Within DFT (PBEsol), MoPtGa (Cmmm) (-1% uniaxial strain along [100]) is found to have a D(E) averaged from about 0.2 eV below to about 0.2 eV above EF of 0.575 states/eV per atom, a strain energy of 0.263 meV per atom and a uniaxial stress (tension positive) of -0.693 GPa.
As2 Eu1 La1 Pd2 (P-3m1) was studied in DFT (PBEsol), where its total magnetic moment per atom equals 1.11 μB/atom.
Al1 Rh6 Zr1 (P4/mmm) ((001) in-plane biaxial strain of -2%) was studied in DFT (r2SCAN) (remark: doubtful), where its strain energy equals 11.10 meV per atom.
Within DFT (r2SCAN), Hg2 Mg1 Te4 Zn1 (Pmm2) (remark: doubtful: two programs disagree under PBEsol) is found to have a mean atomic volume of 33.2 Å³/atom.
Within DFT (PBEsol), L10-ordered MnGa (uniaxial strain ∥ [110]: +3%) (remark: not the ground state) is found to have a total magnetic moment per atom of 0.00 μB/atom.
Fe1 Sn5 (I4/mcm) was studied in DFT (LDA), where its D(E) averaged from about 0.4 eV below to about 0.4 eV above EF equals 0.599 states/eV per atom, its spin polarisation in the vicinity of the Fermi level equals -14.61 % and its maximum local spin moment equals 2.081 μ_B.
Within sX-LDA, Al2 N1 P1 (R3m) ((10-10) in-plane biaxial strain of -0.8%) is found to have a calculated energy gap of 0.00 eV.
Within DFT (LDA), C6 Ge1 Si7 (R3m) (under 3 GPa) (remark: doubtful: the average over energy may be far from the value at the Fermi level itself, and can even change the other way) is found to have a D(E) averaged from about 0.4 eV below to about 0.4 eV above EF of 0.124 states/eV per atom.
FeNb2S6 (Cm) (+1.6% uniaxial strain along [010], other dimensions held) was studied in r²SCAN+D3(BJ) (remark: doubtful), where its effective mass of electrons equals 0.53 m0.
Within hybrid DFT (HSE06), CaLaFe4Ge4 (P4/mmm) is found to have a D(E) averaged from about 0.2 eV below to about 0.2 eV above EF of 0.367 states/eV per atom, a spin polarisation in the vicinity of the Fermi level of -41.72 % and a maximum local spin moment of 3.173 μ_B.
Within DD-RSH-CAM, C3H6MoN2O6 (P2_1/m) (under 1.5 GPa) is found to have a calculated direct band gap of 5.748 eV.
Mo4 Nb1 V1 (P2_1/m) ((001) in-plane biaxial strain of -1.2%) was studied in hybrid DFT (HSE06), where its mean atomic volume equals 15.2 Å³/atom.
ilmenite-type ZnSnO3 (shear strain of +1.5% between the [11-20] and [0001] directions) was studied in DFT (r2SCAN), where its median energy of optical excitations equals 9.110 eV, its strain energy equals 0.262 meV per atom and its shear stress τ equals 0.470 GPa.
Rb4ZnCdGeSn (Cm) was studied in r²SCANh, where its calculated energy gap equals 0.87 eV.
Within DFT (r2SCAN), Co2 Fe3 (C2/c) is found to have a mass density of 9.590 g/cc, an average nearest-neighbor distance of 2.375 Å, a unit cell dimension a of 8.103 Å, a b-axis length of 4.212 Å, a unit-cell parameter c of 6.200 Å and a lattice angle β of the conventional cell of 110.9 °.
In1 Sb1 Sn1 (P6_3mc) was studied in hybrid DFT (HSE06), where its calculated energy gap equals 0.00 eV.
Co2 Ga1 Mn1 (P4/mmm) (initial space group P4/mmm, form 2) was studied in DFT (PBEsol), where its mean atomic volume equals 11.2 Å³/atom.
Within DFT (r2SCAN), Pd5Ag (C2/m) (-2% biaxial strain in the (001) plane) is found to have a unit cell dimension a of 4.738 Å, a b-axis length of 8.173 Å, a unit-cell parameter c of 4.910 Å, a mass density of 11.85 g/cc, an average nearest-neighbor distance of 2.716 Å and a shortest center-to-vertex distance in the Pd coordination polyhedron of 2.712 Å.
Li2 Mn1 Si1 Te4 (I-42m) (fixed MgLi2SiTe4 cell) was studied in DFT (PBEsol), where its effective mass of electrons equals 1.01 m0.
C1 Ge4 Sn1 (Cm) was studied in PET-OMAD-S (machine-learned potential), where its mean atomic volume equals 20.1 Å³/atom.
Nb4 Zn3 (P6/mmm) was studied in SOGGA, where its D(E) averaged from about 0.2 eV below to about 0.2 eV above EF equals 0.530 states/eV per atom.
Within DFT (r2SCAN), As6 Cu4 N12 O1 (I-43m) (fixed Cu4P6N12O cell) is found to have an average nearest-neighbor distance of 1.764 Å and a mean bond length between the As site and its 4 nearest neighbours of 1.743 Å.
B4 C4 La1 (P-6m2) ((0001) in-plane biaxial strain of +2.4%) was studied in MS2, where its D(E) averaged from about 0.2 eV below to about 0.2 eV above EF equals 0.397 states/eV per atom, its strain energy equals 21.49 meV per atom and its average in-plane stress (σxx + σyy)/2 (tensile > 0) equals 12.00 GPa.
Co3 Ta1 (R-3m) was studied in EAM (force field), where its mean atomic volume equals 12.3 Å³/atom. As measured, Co3 Ta1 (R-3m) has a volume of 12.21 Å³/atom (diffraction).